Computed values

[MACE-MPA-0 (machine-learned potential)] orthorhombic LaPd₂P [Cmmm] (remark: without LO-TO splitting): top zone-centre optical mode = 336 cm^-1
[r2SCAN] tetragonal Pt₄AgZn₃ [I4/mmm], at the lattice parameters of Pt₄CuZn₃: density of states within about 0.2 eV of the Fermi energy = 0.238 states/eV per atom
[MACE-MPA-0 (machine-learned potential)] orthorhombic Ba₂CoAuN₂ [Pmmm]: ΔHf = -0.33 eV/atom
[SOGGA] tetragonal FePt₂Zn [P4/mmm], -1.2% (001) biaxial strain (remark: doubtful): magnetocrystalline anisotropy energy E_MCA (positive favors an easy axis) = 0.212 meV per atom, magnetocrystalline anisotropy energy density (positive for an easy axis) = 2.530 MJ/m³
[PBEsol] rhombohedral TaV₂N₃ [R32]: elastic tensor component C33 = 902.7 GPa, elastic tensor component C44 = 261.4 GPa, νH = 0.211, longitudinal wave velocity of the polycrystalline aggregate = 8.419 km/s, vt (polycrystal) = 5.094 km/s, elastic-constant Debye temperature TD = 800.4 K
[SevenNet-l3i5 (machine-learned potential)] rhombohedral La₄AuAg₂Ga [R-3m] (remark: without LO-TO splitting): top zone-centre optical mode = 94 cm^-1
[PBEsol] tetragonal Mg₂Hf₂Mn [I4/mmm]: ΔHf = -0.04 eV/atom
[LDA] CuPt-ordered In2AsSb [R3m]: density of states within about 0.2 eV of the Fermi energy = 0.047 states/eV per atom
[PBEsol] Cs2CdZnF6 [Fm-3m] (remark: without LO-TO splitting): top zone-centre optical mode = 449 cm^-1
[PBEsol] H4Hg2N2BrCl [Pmm2], +2.4% biaxial strain in the (001) plane (remark: doubtful): hole effective mass (harmonic mean over directions) = 1.020 m_0
[r2SCAN+D3(BJ)] triclinic C₆Br₄F₈N₂O₆ [P-1] (remark: doubtful): hole effective mass (harmonic mean over directions) = 3.746 m_0
[PBEsol+DMFT] tetragonal LiMnAu₄Zn₂ [P4/mmm] (remark: not the ground state): largest long-lived d-shell local moment in the paramagnetic state = 3.765 μB, max. d-shell μ_inst = 3.861 μB
[HSE06] MgMn2Hg2Te5 [Cm], on the lattice of MgCd2Hg2Te5: calculated VBM–CBM gap = 1.09 eV
[PBEsol] TiCo3Ni2 [Amm2]: ΔHf = -0.09 eV/atom
[PBEsol] orthorhombic Ir₃Pt₄ [Imm2]: V/N = 14.6 Å3/atom
[DD-RSH-CAM] C14H14N4O6 [P-1]: calculated Eg^dir = 6.106 eV
[optB88-vdW] orthorhombic TaWIr₃Co₃ [Amm2]: net spin moment = 0.07 μ_B/atom
[r2SCAN] orthorhombic Hf₂ZrCo [Cmc2₁], [100] axis strained uniaxially by -0.8%: d_max from Zr to its first coordination shell = 2.556 Å, mean ε_trans = 0.260 %
[WC] trigonal Pd₂AuTe₆ [P-31m], ordering with P-31m symmetry, 33% of pairs unlike (remark: doubtful: it includes the strain energy of another functional's geometry): ΔHf = -0.27 eV/atom
[r2SCAN+rVV10] trigonal In₂B₂N₃As [P3m1]: ΔHf = -0.09 eV/atom
[PET-OMat-S+D3(BJ) (machine-learned potential)] Ag3CuTl4Te8 [P-4]: V/N = 33.7 Å3/atom
[MACE-MPA-0 (machine-learned potential)] monoclinic Ni₃Fe₂Co [Cm]: V/N = 11.3 Å3/atom
[SevenNet-0 (machine-learned potential)] orthorhombic ScHfPd₄Si₂ [Amm2]: V/N = 16.2 Å3/atom
[PET-OMAD-S (machine-learned potential)] chalcopyrite AgGaSe2 [I-42d], at 4 GPa: V/N = 22.9 Å3/atom; vs experiment: AgGaSe2 (I-42d) at ambient pressure: volume 24.26 Å³/atom (diffraction)
[vdW-DF2] Au7Cu2In2 [Immm], +3% biaxial strain in the (001) plane: density of states within about 0.4 eV of the Fermi energy = 0.307 states/eV per atom
[PBEsol] hexagonal Sc₂S [P6₃mc], pressure: 1 GPa: density of states within about 0.2 eV of the Fermi energy = 0.861 states/eV per atom
[PBEsol] MnCoPt6Ni [Fmm2]: net spin moment = 0.79 μ_B/atom
[r2SCAN] tetragonal MgCoAu₂B [P4/mmm]: net spin moment = 0.34 μ_B/atom
[PBEsol+DMFT] rhombohedral Nb₄Mo₂Co₇ [R3m], +1.2% (0001) biaxial strain: calculated VBM–CBM gap = 0.00 eV
[r2SCAN] orthorhombic ordered MgSb₀.₅As₁.₅ [Cmc2₁], pressure: 1 GPa: V/N = 27.0 Å3/atom
[r2SCAN] Pd3In [Pm-3m], +2.4% biaxial strain in the (110) plane: density of states within about 0.2 eV of the Fermi energy = 0.753 states/eV per atom, average electron speed at the Fermi level = 3.737 10⁵ m/s, elastic strain energy = 12.29 meV per atom, half-trace of the in-plane stress tensor (compression negative) = 5.103 GPa
[LDA] 1T-HfSe2 [P-3m1]: V/N = 23.2 Å3/atom